Computed values

Q: What does DFT-PBEsol give for rhombohedral EuSiF$_6$ (R$\bar{3}$m)?
A: The PBEsol energy gap between non-f states at the valency found in the Hubbard-I limit is 7.4 eV.

Q: What does VASP (PBEsol with hybrid band edges) give for ZnTe, doped with 10^16.9 cm⁻³ Cu, grown at 600 °C with anion share 0.93?
A: The log10 hole carrier concentration (cm-3) is 16.71, the common logarithm of the compensating charge per cubic centimetre is 12.2 and the dopant supersaturation is -0.651 eV.

When MgCO3 (R-3c) is measured, the volume is 9.31 Å³/atom (297 K, diffraction).
Q: What does DFT-r2SCAN give for calcite-type MgCO$_3$?
A: The V/N is 9.3 Å³ per atom.

Task: estimate the DFT code (PBEsol) result for SiO2: α-quartz with 2 O added, structure 9a8b66.
Answer: relative energy (starting structure = 0) -3.15 eV

Task: estimate the VASP (PBEsol with hybrid band edges) result for WSe2, doped with 10^19.6 cm⁻³ Nb, grown at 600 °C with anion share 0.3 and 10^−3.5 bar of hydrogen, annealed at 425 °C.
Answer: log10 hole carrier concentration (cm-3) 18.76, log10 of the solid solubility limit in atoms/cm³ 20.35 and dopant supersaturation -0.354 eV

Task: estimate the DFT-r2SCAN result for trigonal Li$_3$AlSe$_3$ (P3m1).
Answer: enthalpy of formation -1.25 eV per atom

Task: estimate the r2SCAN+rVV10 result for orthorhombic Ba$_2$Ni$_3$N$_2$ (Cmce).
Answer: maximum local moment m$_{max}$ 0.39 Bohr magnetons, μ$_{0M}$ 0.11 T, magnitude of the spin polarisation P at the Fermi energy 2 % and energy by which FM order is favored over the best competing order 0.0 meV per magnetic atom

Q: What does r2SCAN+U give for orthorhombic Sr$_3$Fe$_2$O$_5$ (Immm)?
A: The calculated E$_g$^dir is 1.81 eV.

Task: estimate the VASP (PBEsol with hybrid band edges) result for sodium-doped SnS with a dopant concentration of 10^19.5 cm⁻³, grown at 350 °C and anion share 1 (remark: in holes, at the solubility limit).
Answer: base-10 logarithm of the doping limit per cm³ 19.86

Q: What does r2SCAN+rVV10 give for orthorhombic LaRh (Cmcm)?
A: The V/N is 23.2 Å³ per atom.

Q: What does the study of a defect (r2SCAN, against HSE06's band edges) give for the hydrogen interstitial in monoclinic InGaS$_3$ (Cc)?
A: The defect formation energy (DFE) with E$_F$ at the center of the band gap, under defect-favoring growth conditions is 0.87 eV.

Task: estimate the DFT-r2SCAN result for orthorhombic YIr$_2$B$_2$ (Fddd).
Answer: crystal density 11.29 g/cm3, decomposition energy (negative if stable) -34 meV atom⁻¹, cohesive energy of the solid 6.99 eV per atom and density of states at the Fermi level 0.42 per eV per atom

Task: estimate the r2SCAN+rVV10 result for tetragonal LiAg$_2$TaS$_4$ (I$\bar{4}$2m).
Answer: calculated VBM–CBM gap 2.06 eV

Q: What does DFT-PBE give for Pd3Y (L12) at Y richness 0.345?
A: The workfunction spread is 317 meV and the average surface stress f is 0.884 N/m.

Q: What does r2SCAN+rVV10 give for cubic CeMgNi$_4$ (F$\bar{4}$3m)?
A: The crystal density is 7.95 g/cm3, the decomposition energy (negative if stable) is -49 meV atom⁻¹, the cohesive energy of the solid is 4.62 eV per atom and the density of states at the Fermi level is 0.27 per eV per atom.

In the lab, CdI2 (P-3m1) shows a band gap of 3.48 eV (an indirect gap, at 77 K, by optical absorption, on a single crystal).
Q: What does r2SCAN+rVV10 give for 2H-CdI$_2$ (P$\bar{3}$m1)?
A: The calculated VBM–CBM gap is 2.75 eV.